Calculated properties

Calculations on CsGdZnTe3 [Cmcm] (r2SCAN+rVV10 optimized structure) with r2SCAN0 yield a calculated smallest valence-to-conduction band separation at the same k-point of 3.03 eV. In the lab, CsGdZnTe3 (Cmcm) shows a band gap of 2.13 eV (single crystal, single-crystal optical absorption).
With revPBE+D3, we obtain for Ba(IO3)2·H2O [C2/c] a formation energy from the elements of -1.04 eV per atom. When Ba(IO3)2·H2O (C2/c) is measured, the formation enthalpy is -1337 kJ/mol for Ba(IO3)2(H2O) (monoclinic, 298 K).
Calculations on demicheleite-(I) (BiSI) [Pnma] with BLYP (remark: it relaxed far from the starting structure) yield an average volume per atom of 50.9 Å³/atom. As measured, it has a volume of 29.62 Å³/atom (diffraction).
With r2SCAN+rVV10, we obtain for Nowotny chimney-ladder Mn15Si26 a cohesive energy per atom of 4.59 eV per atom.
Calculations on monoclinic Ga2O3 with r2SCAN yield a high-frequency dielectric constant of 3.77. In experiments on it, the electronic permittivity is 3.7 (from n squared).
Calculations on pyrochlore Nd2Zr2O7 with optB88-vdW (remark: without LO-TO splitting) yield a top zone-centre optical mode of 737 cm-1.
Calculations on B2 YMg [Pm-3m] with HSEsol yield an elastic constant C33 of 61.1 GPa, an elastic constant C44 of 45.5 GPa and an elastic constant C66 of 45.5 GPa. As measured, it has a C44 of 39 GPa.
With revTPSS, we obtain for MnPSe3 [R-3] (remark: it relaxed far from the starting structure) a unit-cell parameter a of 6.344 Å and a length of lattice vector c of 25.597 Å. As measured, MnPSe3 (R-3) has a = 6.394, c = 20.019 Å (100 K).
With optB86b-vdW, we obtain for Bi2MnTe4 [R-3m] (remark: without LO-TO splitting) a top zone-centre optical mode of 147 cm-1.
With RPBE, we obtain for Magnéli phase V5O9 a spin magnetic moment of V of 1.30 Bohr magnetons.
With MS2, we obtain for hexagonal Mn5Si3 [P63/mcm] an average volume per atom of 11.7 Å³/atom. Measurements on Mn5Si3 (P63/mcm) find a volume of 12.44 Å³/atom (diffraction).
Calculations on zircon-type EuVO4 with LDA yield a spin magnetic moment of Eu of 5.92 Bohr magnetons.
With HSE06+D3, we obtain for SnF4 [I4/mmm] a unit-cell parameter a of 4.071 Å and a length of lattice vector c of 7.949 Å. As measured, it has a = 4.048, c = 7.93 Å (SnF4 type).
Calculations on La2Zr2O7 [Fd-3m] with r2SCAN+D3 yield a formation energy from the elements of -3.83 eV per atom. In the lab, it shows a formation enthalpy of -4102 kJ/mol (powder, 298 K, high-temperature oxide melt drop solution calorimetry).
With RPBE, we obtain for Mg2Si [Fm-3m] a calculated smallest valence-to-conduction band separation at the same k-point of 1.80 eV. When it is measured, the smallest direct gap is 2.17 eV (roughly, at 77 K, by reflectivity).
With SCAN, Reuss's bound, as under hydrostatic pressure, we obtain for portlandite (Ca(OH)2) a bulk modulus K of 43 GPa. Experimentally, it has a bulk modulus of 32.2 GPa (single crystal, Brillouin scattering).
Calculations on pyrite FeS2 with PBEsol yield an elastic constant C33 of 458 GPa, an elastic constant C44 of 126 GPa and an elastic constant C66 of 126 GPa. As measured, FeS2 (Pa-3) has a C44 of 109 GPa (single crystal, ultrasonic).
Calculations on USi3 [Pm-3m] with r2SCAN-L yield a formation energy from the elements of -0.25 eV per atom. In experiments on USi3 (Pm-3m), the formation enthalpy is -0.343 eV/atom (298 K).
Calculations on seligmannite (PbCuAsS3) with rev-vdW-DF2 yield an average volume per atom of 22.6 Å³/atom. As measured, PbCuAsS3 (Pmn21) has a volume of 22.49 Å³/atom (diffraction).
Calculations on tetragonal AgGaS2 with RPBE yield an ω_max(Γ) with LO-TO splitting of 354 cm-1.
With HSE06+D3, we obtain for B2 ZrRu [Pm-3m] a formation energy from the elements of -0.92 eV per atom. Experimentally, it has a formation enthalpy of -137 kJ/mol (calorimetry).
With vdW-DF2, we obtain for Heusler Ru2TiSi an average volume per atom of 14.3 Å³/atom.
With HSE06+D3, we obtain for TmAu2 [I4/mmm] a formation energy from the elements of -0.96 eV per atom.
Calculations on LuNi [Pnma] with HSEsol yield a formation energy from the elements of -0.47 eV per atom. Experiment gives it a formation enthalpy of -95 kJ/mol, or -0.49 eV per atom (give or take 0.023, by high-temperature direct synthesis calorimetry).